DFT results

When Li₂ZnTiH₈ (No. 2) (-1.5% uniaxial strain along [001]) is calculated with PET-OMat-S (machine-learned potential) (remark: doubtful: it relaxed to a cell whose proportions differ from the given one's by over 8%), the average volume per atom is 9 Å3/atom.

We ran PBEsol on IrNi₅Cu₂Al₈ (No. 65) and found that its lattice parameter a is 5.827 Å, its lattice constant b is 8.213 Å, its lattice parameter c is 8.199 Å, its calculated density is 7.013 g/cm³, its average nearest-neighbor distance is 2.497 Å and its shortest Ni–neighbor distance in the first coordination shell is 2.462 Å.

When cubic perovskite CsPbF₃ is calculated with LDA, the average volume per atom is 21 Å3/atom. As measured, CsPbF3 (Pm-3m) has a volume of 21.77 Å³/atom (diffraction).

When HfVO₄ (No. 4) is calculated with PBEsol, the avg. NN distance at the V site (7 neighbors) is 2.017 Å.

We ran LDA on tetragonal YC₂ (No. 139) (+2% biaxial strain in the (100) plane) and found that its DOS near E_F (about ±0.2 eV) is 0.273 states/eV per atom and its mean Fermi velocity ⟨v_F⟩ is 9.015 10⁵ m/s.

When InGaAl2N4 (Cm) (-2% biaxial strain in the (001) plane) is calculated with SevenNet-0 (machine-learned potential), the E_strain is 9.539 meV per atom and the average in-plane stress (tensile positive) is -6.392 GPa.

We ran rev-vdW-DF2 on TiSiTe₂ (No. 25) and found that its average volume per atom is 25 Å3/atom.

We ran r²SCAN on HfZrN₂ (No. 123) and found that its DOS near E_F (about ±0.2 eV) is 0.304 states/eV per atom and its mean Fermi velocity ⟨v_F⟩ is 10.30 10⁵ m/s.

We ran MACE-MPA-0 (machine-learned potential) on KLaSn2O6 (I-42m) (remark: without LO-TO splitting) and found that its highest phonon wavenumber at q = 0 (without LO–TO splitting) is 697 1/cm.

When Li₃Al (No. 139) is calculated with SevenNet-l3i5 (machine-learned potential), the average volume per atom is 17 Å3/atom.

When lithium-intercalated graphite (LiC₆) (-3% biaxial strain in the (0001) plane) is calculated with GFN1-xTB (tight binding) (remark: without LO-TO splitting), the highest phonon wavenumber at q = 0 (without LO–TO splitting) is 1621 1/cm. In the lab, unstrained LiC6 (P6/mmm) shows a highest zone-centre phonon of 1595 cm⁻¹ (Raman).

We ran MACE-MPA-0 (machine-learned potential) on Ru₃Al (No. 225) (on the lattice of Cu3Al) (remark: without LO-TO splitting) and found that its highest phonon wavenumber at q = 0 (without LO–TO splitting) is 353 1/cm.

We ran HSE06@PBE on willemite-II Si3N4 (I-43d) (+3% uniaxial strain along [001], other dimensions held) and found that its calculated E_g is 5.4 eV. In experiments on unstrained Si3N4 (amorphous), the band gap is 5.0 eV (stoichiometric).

When GaBAsSb (No. 25) (-1.5% uniaxial strain along [100]) is calculated with PBE, the average volume per atom is 21 Å3/atom.

When InAu₇O₄ (No. 12) is calculated with PBEsol (remark: doubtful), the conduction-band effective mass is 0.38 m0.

When GeSi₂N₄ (No. 6) (-2.25% biaxial strain in the (010) plane) is calculated with PET-OMAD-S (machine-learned potential), the E_strain is 16.80 meV per atom and the average in-plane stress (tensile positive) is -10.94 GPa.